DFT results

1. bare ruthenium(0001), reaction HfCp(NMe2)3 → Hf(C5H5)(NMe2)2* + NMe2* (HfCp(NMe2)3 = (cyclopentadienyl)tris(dimethylamido)hafnium) at a full inhibitor layer of methanesulfonic acid (bound by MeSO3H → CH3SO3* + ½ H2; 5.7 per nm²), in-plane cell area 1.57 nm², pressure of the gas 10 Pa: transition-state theory on optB88-vdW//r²SCAN+rVV10 (remark: not checked against measurements; a structure isn't fully relaxed; an inhibitor lifts off the surface, over an unknown barrier; from a constrained structure, not a true saddle; includes a rearrangement of the surface; its electronic state is in doubt; the inhibitors move aside, over an unknown barrier; with estimated vibrations) log10 of the rate constant of the reaction from the adsorbed state in s⁻¹ (250 °C) -30.6
2. α-cristobalite SiO2(101) with 4.9 single silanols per nm², MoCl5 adsorbed, 1.63 nm² cell, gas at 10 Pa: transition-state theory on HSE06-D3(BJ)//r²SCAN+rVV10 (remark: not checked against measurements; includes a surface proton's move) log10 of the equilibrium fractional coverage by the intact molecule, ignoring reactions (250 °C) -3.6
3. Nb(110) with 3.3×10¹⁴ Br/cm² on its terrace, etch step *NbBr3 + *Br → NbBr4(g) (the Nb is an adatom, and takes Br from the terrace), lateral cell area of 1.23 nm²: r²SCAN+rVV10 (remark: other bonds change too; the open-shell product is less sure) zero-point correction to the reaction energy (to the separated products) -0.03 eV
4. the coincidence interface of NiAl(110) with Ru(0001), matched at 8:15 surface cells, rotated by 30°, Ru strained by -0.2% and -2.2%: r²SCAN (remark: not checked against measurements; an idealized interface) work of cleaving inside the NiAl, leaving its interfacial layer attached 3.58 J/m²
5. gas-phase reaction Si(GeH3)F3 → SiF3 + GeH3: PBE0-D3(BJ) bond dissociation enthalpy at 298 K 321.5 kJ/mol, reaction entropy at 298 K and 1 bar 162 J/(mol K)
6. interstitial H in amorphous Ga2O3: HISS (remark: a learned potential made the glass; not checked against measurements) standard deviation over samples of the transition level (+1/-1, between each charge's most stable site, counting only the hydride at -1) 0.19 eV, standard deviation over samples of the transition level (+1/-1, between each charge's most stable site) 0.17 eV
7. gaseous ICl, name: iodine monochloride: ωB97X-D3(BJ) Hirshfeld charge on the I atom 0.10 e, Hirshfeld charge on the Cl atom -0.10 e
8. S on Zr's site in free-standing monolayer 1T-ZrS2: rev-vdW-DF2 (remark: not checked against measurements) formation energy when neutral (from α-S and hcp Zr) 6.19 eV, formation energy when neutral (Zr-rich) 8.54 eV, formation energy when neutral (S-rich) 1.49 eV
9. amorphous indium gallium zinc oxide with an atomic ratio of In:Ga:Zn = 2:1:2, O atom (neighbours Ga at 1.82 Å (which has 4 O), Zn at 1.88 Å (4 O), In at 2.13 Å (6 O)), melt-quench model no. 2, without defects, 1 eV smearing, energy calibration from the experimental ZnO peak position: r²SCAN with half a core hole (remark: not checked against measurements; a learned potential made the glass) peak cross-section of the O K-edge absorption (1st of 2 peaks) 0.97 Mb, peak cross-section of the O K-edge absorption (2nd of 2 peaks) 1.27 Mb
10. IrI3(a) → IrI2(a) + I(a) on the Ir(111) facet: rev-vdW-DF2 (remark: this method puts whole depositions too far uphill) reaction energy (each species adsorbed separately) -0.06 eV
11. the reaction Mo(NH3)F2* → Mo(NH3)F* + F* on Mo/N-terminated β-Mo2N(001): r²SCAN+rVV10//rev-vdW-DF2 (remark: the same calculation in rev-vdW-DF2 missed its lab check) activation barrier from the adsorbed reactant 0.84 eV
12. hexagonal Au2GaMg (space group P6_3/mmc, no. 194): r²SCAN lattice constant a 4.385 Å, lattice constant c 8.687 Å [measured: a = 4.402, c = 8.54 Å (297 K, diffraction)]
13. isolated neutral Ge–Nb atom pair, lowest-lying state found, measured from the free-atom dissociation limit: scalar-relativistic LDA (remark: not checked against measurements) interaction energy (2.2 Å apart) -3.459 eV
14. the gas-phase dissociative electron attachment e⁻ + SeCl(OMe) → Se(OMe) + Cl⁻: B2GP-PLYP-D3(BJ)//ωB97X-D3(BJ) (remark: not checked against measurements) thermochemical threshold energy at 0 K -0.94 eV
15. wurtzite GaN with Zn on 4.17% of the cation sites and Si on 4.17% of the cation sites, stress-free, one quasi-random Ga44Zn2Si2N48 cell: r²SCAN+rVV10 (remark: not checked against measurements) static permittivity perpendicular to c (at fixed strain) 9.62, static permittivity along c (at fixed strain) 10.60
16. gas-phase reaction AlF2 → AlF + F: a collision-limit estimate on ωB97M-V//PBE0-D3(BJ) (remark: not checked against measurements) log10 of an upper bound on the high-pressure rate constant in s⁻¹ (200 °C) -30.5, log10 of an upper bound on the high-pressure rate constant in s⁻¹ (300 °C) -22.4, log10 of an upper bound on the high-pressure rate constant in s⁻¹ (400 °C) -16.8
17. β-Si3N4(0001) with NH2 and NH coverages of 6.0 and 6.0 nm⁻², band of the C-H stretch of CH3 bonded to N (the 3rd highest in wavenumber of 3 such; 3 modes per cell) at the reacting site after the step N-H* + SiMe2(NMe2)2 → N-SiMe(NMe2)2* + CH4, lateral cell size 1.5 nm²: r²SCAN+rVV10 (remark: not checked against measurements; the product may have lower forms) infrared intensity (per cell, field normal to the surface) 120 km/mol
18. gas-phase dissociative electron attachment e⁻ + GaMe(NMe2) → GaMe + NMe2⁻: ωB97M-V//ωB97X-D3(BJ) (remark: not checked against measurements) thermochemical threshold energy at 0 K 0.99 eV
19. HfSiO4 (space group I41/amd), vacancy of O next to a vacancy of O, in its lowest form at each charge: r²SCAN (remark: its two charges lie on unlike sites or axes; not checked against measurements) transition level above valence band (+4/+2) 2.41 eV, pressure coefficient of the transition level's height above the valence band (+4/+2) -16 meV/GPa, pressure coefficient of the transition level's depth below the conduction band (+4/+2) 41 meV/GPa
20. CuAu-ordered Ga0.5Al0.5As, Mo interstitial defect, ordered alloy: DD-RSH-CAM distance from the Mo atom to its nearest neighbour, Al (charge +2) 2.64 Å, distance from the Mo atom to its nearest neighbour, Ga (charge +1) 2.61 Å, distance from the Mo atom to its nearest neighbour, Ga (charge 0) 2.54 Å
21. orthorhombic titanium monosilicide (space group Pnma, no. 62), N interstitial defect, 1 bar N2 atmosphere, in the absence of compound formation: r²SCAN (remark: not checked against measurements) log10 of the solubility in N atoms per host atom (100 °C) -11.7, log10 of the solubility in N atoms per host atom (400 °C) -8.4, log10 of the solubility in N atoms per host atom (800 °C) -6.8
22. amorphous In-Zn oxide (In:Zn = 1:2), H atom (neighbours Zn at 1.79 Å (which has 4 O), Zn at 1.97 Å (4 O), In at 2.18 Å (5 O); nearest O at 2.37 and 2.52 Å) at interstitial H (charge 0; as H on metal; nearest metals Zn at 1.8 Å, Zn at 2.0 Å, In at 2.2 Å, Zn at 3.1 Å and Zn at 3.1 Å): LAK on r²SCAN geometries (remark: a learned potential made the glass; the structure isn't a minimum in HSE06; this form is never the stable one in HSE06) net s spin on the atom (in its PAW sphere) 0.150 electrons
23. N_O defect in a-In-Ga-O (In/Ga = 3/1), on a fourfold-coordinated O site with Ga (1.84, 1.98 Å) and In (2.24, 2.43 Å) neighbors in the defect-free host: HISS (remark: a learned potential made the glass; not checked against measurements, and a related check on crystals missed; a single hole may be bound too weakly; one site in one model) transition level below conduction band (+1/0) 0.53 eV, transition level below conduction band (0/-1) 0.84 eV, transition level above valence band (+1/0) 2.72 eV, transition level above valence band (0/-1) 2.41 eV
24. Ge(001)-(2×1) slab with the remaining surface sites passivated by hydrogen, band of the rock of GeH3 bonded to Ge (2 modes per cell) at the reacting site before the step GeH3* → GeH* + H2(g) (at the two atoms of one dimer (Ge-GeH3 and Ge-H)), lateral cell size 2.6 nm²: GGA-PBEsol harmonic wavenumber (intensity-weighted mean) 432 cm-1
25. near-interface N dangling bond back-bonded to three Ga for Si3N4 on polar GaN faces, 0.9 Å into the GaN from interface 2, the N face, (000-1), of GaN against Si3N4, total charge 0, reaction: N• + H2 → N-H + H: RPBE + transition-state theory with a kT/h prefactor (remark: one path at one site in one model; the released atom ends up bonded, not free; no saddle lies above both ends; not checked against measurements) log10 of the zero-point-corrected reverse rate per second (at 125 °C) 1.4, log10 of the zero-point-corrected reverse rate per second (at 400 °C) 6.3
26. gas-phase reaction IrF → Ir + F: a collision-limit estimate on r²SCAN-D4//PBE0-D3(BJ) (remark: not checked against measurements; spin-orbit coupling is treated only roughly) log10 of an upper bound on the high-pressure rate constant in s⁻¹ (200 °C) -28.4, log10 of an upper bound on the high-pressure rate constant in s⁻¹ (300 °C) -20.8, log10 of an upper bound on the high-pressure rate constant in s⁻¹ (400 °C) -15.4
27. amorphous Al2O3 with 7.2 OH per 100 Å² of surface, reaction O-H* + MoOF4 → O-MoOF3* + HF at a full inhibitor layer of aniline (bound by aniline + OH* → C6H6N* + H2O; 4.5 per nm²), less one molecule per cell,, in-plane cell area 1.11 nm², pressure of the gas 10 Pa: transition-state theory on rev-vdW-DF2//r²SCAN+rVV10 (remark: not checked against measurements; a higher saddle may lie on the way; one patch of a glass that a learned potential made; the slab has a lower form; with estimated vibrations) log10 of the rate constant of the reaction from the adsorbed state in s⁻¹ (400 °C) 2.4
28. H/O/TiN(111) with a full O layer on the next-layer N sites and an H:O ratio of 1:3, H sitting on O, pentakis(dimethylamido)tantalum adsorbed, in-plane cell area 0.93 nm², pressure of the gas 10 Pa: transition-state theory on optB88-vdW//r²SCAN+rVV10 (remark: not checked against measurements) log10 of the equilibrium fractional coverage by the intact molecule, ignoring reactions (250 °C) -3.2
29. gaseous Co(MeCp)(CO)2⁺, doublet, cation of: dicarbonyl(methylcyclopentadienyl)cobalt: ωB97X-D3(BJ) shortest Co-C distance (center to ligand) 1.857 Å, longest Co-C distance (center to ligand) 2.140 Å, C-Co-C angle 101 degrees, C-Co-MeCp angle 126 degrees
30. gas-phase dissociative ionization e⁻ + SiF2(NMe2) → SiF2 + NMe2⁺ + 2 e⁻: r²SCAN-D4//ωB97X-D3(BJ) (remark: not checked against measurements; a ground state's spin is unsure; the ion is taken intact, though it has a lower isomer) thermochemical threshold energy at 0 K 10.78 eV
31. HfO2(-111) (monoclinic, hydroxylated, 2.3 terminal OH nm⁻² + 2.3 bridging OH nm⁻²), Hf atom (in C11H13Hf; bonded to 11 C, and to O of the surface) of the adsorbed product of the step O-H* + HfCp2Me2 → O-Hf(C5H5)2Me* + CH4, at a coverage of 0.76/nm²: r²SCAN+rVV10 (remark: the product may have lower forms) shortest bond length Hf-C 2.27 Å, longest bond length Hf-C 2.56 Å, bond length Hf-O (to the surface) 1.94 Å, height above the adsorbate-free surface's top heavy atom 1.8 Å
32. H at an interstitial site in amorphous InGaZnO4 formed by cooling at 270 K/ps, sample #5 (168 atoms), Fermi level at the CBM, relative to ½H2: HSE06 (relaxed in HSE06) (remark: a learned potential made the glass; not checked against measurements; includes a lasting rearrangement of the glass) formation energy at the most stable site (charge -1, as a hydroxyl beside two trapped electrons) -1.10 eV